First-principles data

Within PET-OMat-S (machine-learned potential), Ni$_{2}$Pd$_{2}$Si (Cmmm) is found to have a volume per atom of 13.7 Å³ per atom.

Sc$_{5}$GaTe$_{4}$ (I4/m) (at 0.5 GPa) was studied in PET-OMat-S (machine-learned potential), where its volume per atom equals 24.8 Å³ per atom.

Ta$_{2}$Nb$_{3}$Te$_{4}$ (Cm) was studied in DFT (PBEsol), where its volume per atom equals 21.2 Å³ per atom.

Within r2SCAN meta-GGA, PtO (P42/m) is found to have a volume per atom of 12.2 Å³ per atom. When PtO (P42/mmc) is measured, the volume is 12.34 Å³/atom (diffraction).

Within r2SCAN meta-GGA, KCN (potassium cyanide) (R3m) is found to have a volume per atom of 19.2 Å³ per atom.

Ti$_{5}$Au (P4/mmm) was studied in HSEsol, where its volume per atom equals 16.7 Å³ per atom.

NaLiSc$_{2}$S$_{4}$ (P3m1) (-4.5% biaxial strain in the (0001) plane) was studied in PET-OMAD-S (machine-learned potential), where its volume per atom equals 17.5 Å³ per atom.

C$_{3}$H$_{9}$ClSn (P2$_{1}$/m) was studied in r2SCAN+rVV10+SOC, where its volume per atom equals 11.4 Å³ per atom.

HfRuIn$_{5}$ (P4/mmm) was studied in DFT (PBEsol), where its volume per atom equals 21.1 Å³ per atom.

B2AsP (P-4m2) was studied in MACE-MPA-0 (machine-learned potential), where its volume per atom equals 12.7 Å³ per atom.

Within PET-MAD-S 1.6 (machine-learned potential), ZrNbZn$_{6}$ (Amm2) is found to have a volume per atom of 15.6 Å³ per atom.

Within r2SCAN+D3(BJ), C7BrF4N (Pna21) (at 4 GPa) is found to have a volume per atom of 11.6 Å³ per atom. As measured, C7BrF4N (Pna21) at ambient pressure has a volume of 14.34 Å³/atom (180 K, diffraction).

Hf$_{4}$Cr$_{3}$C$_{2}$N$_{5}$ (R3m) was studied in SevenNet-0 (machine-learned potential), where its volume per atom equals 10.6 Å³ per atom.

Within r2SCAN meta-GGA, LiAlO2 (Aem2) is found to have a volume per atom of 10.1 Å³ per atom. Experimentally, LiAlO2 (P41212) has a volume of 10.43 Å³/atom (345 K, diffraction).

Within PET-OMAD-S (machine-learned potential), ZrPd$_{3}$Te$_{2}$Se$_{6}$ (P1) is found to have a volume per atom of 21.7 Å³ per atom.

KNdO$_{2}$ (R-3m) (+1% biaxial strain in the (10-10) plane) was studied in DFT (PBEsol), where its volume per atom equals 17.2 Å³ per atom.

PbSi$_{5}$Ge$_{6}$ (C222) was studied in DFT-LDA, where its volume per atom equals 22.4 Å³ per atom.

Within PET-OMat-S (machine-learned potential), Cs$_{2}$GeBr$_{3}$Cl$_{2}$I (Cm) is found to have a volume per atom of 38.4 Å³ per atom.

Co$_{2}$Au$_{6}$Ni (Fmmm) was studied in DFT (PBEsol), where its volume per atom equals 14.9 Å³ per atom.

HfN (hafnium(III) nitride) (P6$_{3}$/mmc) (started as NiAs type) was studied in MACE-MPA-0 (machine-learned potential), where its volume per atom equals 12.0 Å³ per atom. Measurements on HfN (Fm-3m) find a volume of 11.53 Å³/atom (diffraction).

Within DFT (PBEsol), Mn$_{2}$Co$_{3}$In (P-3m1) is found to have a volume per atom of 12.2 Å³ per atom.

Pt$_{5}$Ni$_{7}$ (Cm) was studied in EAM (force field), where its volume per atom equals 12.3 Å³ per atom.

Within MACE-MPA-0 (machine-learned potential), Ni4AgPdSn8 (C2/m) (-2% biaxial strain in the (001) plane) is found to have a volume per atom of 19.9 Å³ per atom.

C$_{2}$H$_{5}$N$_{7}$O$_{4}$ (P2$_{1}$/c) (at 1.5 GPa) was studied in HSE06+D3(BJ), where its volume per atom equals 8.9 Å³ per atom. In experiments on C2H5N7O4 (P21/c) at ambient pressure, the volume is 9.37 Å³/atom (153 K, diffraction).

Within PET-OMAD-S (machine-learned potential), In3Al2As2Sb3 (R3m) (-3% biaxial strain in the (0001) plane) is found to have a volume per atom of 28.5 Å³ per atom.

Within SOGGA11, Cu2MnGeS4 (I-42m) is found to have a volume per atom of 19.2 Å³ per atom.

Li$_{4}$Sc$_{3}$InTe$_{8}$ (C2/m) was studied in HSE06 hybrid DFT, where its volume per atom equals 25.8 Å³ per atom.

Within r2SCAN meta-GGA, Mn$_{2}$CoPb (F-43m) is found to have a volume per atom of 15.8 Å³ per atom.

Ni$_{2}$Ag$_{2}$In$_{5}$Bi (P3m1) was studied in DFT (PBEsol), where its volume per atom equals 20.6 Å³ per atom.

beta-diarsenic tritelluride (R-3m) (+1.5% biaxial strain in the (0001) plane) was studied in HSE06+D3, where its volume per atom equals 27.7 Å³ per atom. Experiment gives unstrained As2Te3 (C2/m) a volume of 28.35 Å³/atom (300 K, diffraction).

BaLaTi$_{2}$O$_{6}$ (P4/mmm) was studied in r2SCAN meta-GGA, where its volume per atom equals 12.5 Å³ per atom.

Within r2SCAN meta-GGA, AuCdAlTe$_{3}$ (Cm) is found to have a volume per atom of 31.8 Å³ per atom.